## wurtzite-phase Al0.75Sc0.25N in which arsenic occupies 2.08% of the anion positions, stress-free, one quasi-random Al36Sc12N47As cell
HSE06 results
remark: not checked against measurements
lattice parameter a: 3.243 Å
lattice constant c: 5.008 Å

## PdZr (Cmcm), axes a < c < b
r2SCAN results
remark: the lattice has imaginary phonons at 295 K in one or more functionals
lattice parameter a: 3.370 Å
unit cell dimension b: 10.408 Å
lattice parameter c: 4.339 Å

## In2NSr4 (I41/amd)
r2SCAN results
lattice parameter a: 5.241 Å
lattice parameter c: 30.641 Å
experimental value: a = 5.24, c = 30.67 Å (tetragonal)

## Cs (P63/mmc)
PBEsol results
lattice parameter a: 5.368 Å
lattice parameter c: 8.740 Å

## cubic zinc-blende GaN with 16.7% of the cations substituted by Y, stress-free, one quasi-random Ga40Y8N48 cell
r2SCAN results
remark: not checked against measurements
lattice parameter a: 4.623 Å

## InLuPd (P-62m)
r2SCAN results
lattice parameter a: 7.660 Å
lattice parameter c: 3.679 Å
experimental value: a = 7.62, c = 3.692 Å (room-temperature powder XRD)

## La-doped layered hexagonal GaN (33.3% of cation sites, layers held flat), clamped to the wurtzite phase's (0001) plane at +1% biaxial strain, one quasi-random Ga32La16N48 cell
PBEsol results
remark: not checked against measurements
lattice parameter a: 3.465 Å
lattice constant c: 5.798 Å

## wurtzite-structure ZnO with 4.17% cation-site occupancy by titanium and 4.17% charge-compensating metal-site vacancies, stress-free, one quasi-random Zn44Ti2O48 cell
PBEsol results
remark: not checked against measurements
lattice parameter a: 3.235 Å
lattice constant c: 5.206 Å